DFT results

Formula  Space group  Case  expt.  Functional  Remark  V/N [Å³/atom]
Au2 Ge1 Mg1 S4  Pmn21  -  -  r2SCAN meta-GGA  -  22.5
Cr7 V1  P4/mmm  -  -  HSE12  -  11.2
Pt1 S8 Ti3  R-3m  under biaxial strain of +1.5% in the (0001) plane  -  r2SCAN+D3(BJ)  -  19.9
CoIn6  P4/mmm  +2% uniaxial strain along [100]  -  HSE06 hybrid DFT  -  23.2
InAl5NAs5  Pmm2  -  -  GFN1-xTB (tight binding)  -  20.2
In2GeS  Pmn21  at 6 GPa  -  DFT (PBEsol)  -  20.3
Ca3 O5 Sn1  I4/mcm  -  -  SevenNet-0 (machine-learned potential)  -  14.5
O8 Pb1 Zn7  P3m1  under biaxial strain of +1.5% in the (0001) plane  -  DFT (PBEsol)  -  12.9
double perovskite NaLa2TaO6  -  under biaxial strain of +0.8% in the (100) plane  -  DFT (PBEsol)  -  13.9
C14H8Fe2N6O4S4  P-1  pressure: 4 GPa  C14H8Fe2N6O4S4 (P-1) at ambient pressure: volume = 12.81 Å³/atom (273 K, diffraction)  HSE06+D3  -  10.8
HgCd3Te4  R3m  -  -  PET-MAD-S 1.6 (machine-learned potential)  -  35.3
Ge2 Ni7 V1  I4/mmm  -  -  DFT (PBEsol)  -  12.1
Al2 As1 Ga3 P4  R3m  under biaxial strain of +1.5% in the (0001) plane  -  MS1  -  21.5
Fe3 Si2  R-3m  under biaxial strain of -2.25% in the (0001) plane  -  DFT (PBEsol)  -  11.7
Ge2 Ir1 Ni1  P21/m  -  -  HSE06 hybrid DFT  -  14.0
Cd1 Li2 S1 Te1  P3m1  under biaxial strain of +4.5% in the (0001) plane  -  DFT (PBEsol)  -  22.9
chalcopyrite CuAlTe2  -  under biaxial strain of +3% in the (001) plane  -  HSE06 hybrid DFT  -  28.4
Hf3 Mg1 N4  I4/mmm  +2.25% uniaxial deformation along [001]  -  r2SCAN meta-GGA  -  11.3
Ag1 K1 Na2 O2  I4/mmm  -  -  r2SCAN meta-GGA  -  17.3
C24H15F6O8PS8  P-1  -  -  SevenNet-l3i5+D3(BJ) (machine-learned potential)  -  11.3
MgY2  I4/mmm  +0.75% biaxial strain in the (100) plane  -  r2SCAN+SOC  -  29.9
Hf4NiAs  P4/mcc  -  -  BEEF-vdW  -  18.8
Ni1 Ti1  P-3  under biaxial strain of +2% in the (0001) plane  unstrained Ni1 Ti1 (P-3): volume = 13.66 Å³/atom (diffraction)  MEAM (force field)  doubtful  13.9
Eu1 S2  P21/c  -  -  MACE-MPA-0 (machine-learned potential)  -  22.8
Ru1 S4 Sr2  I4/mmm  pressure: 2 GPa  -  vdW-DF-cx  -  21.7
O6 Sr2 Ta1 Y1  P21/c  pressure: 8 GPa  O6 Sr2 Ta1 Y1 (P21/c) at ambient pressure: volume = 14.04 Å³/atom (293 K, diffraction)  CHGNet 0.3.0 (machine-learned potential)  -  13.7
Dy1 Po1  R-3m  -  Dy1 Po1 (Fm-3m): volume = 29.99 Å³/atom (diffraction)  r2SCAN meta-GGA  -  34.1
Bi2 O6 Te1  Cmce  under biaxial strain of -2% in the (100) plane  -  GAM  -  13.7
Bi1 O6 Sr3  R-3  -  -  SevenNet-l3i5 (machine-learned potential)  -  17.1
Pb1 Rh1 Sc3 Si1 Y3  P-6  under biaxial strain of -1.2% in the (0001) plane  -  DFT (PBEsol)  -  22.9
S3 W1  Pm-3m  -  -  r2SCAN meta-GGA  -  25.4
Au1 Ga12 Pt1 Sr2  I4/mmm  under biaxial strain of +2% in the (100) plane  -  HSE06 hybrid DFT  -  20.4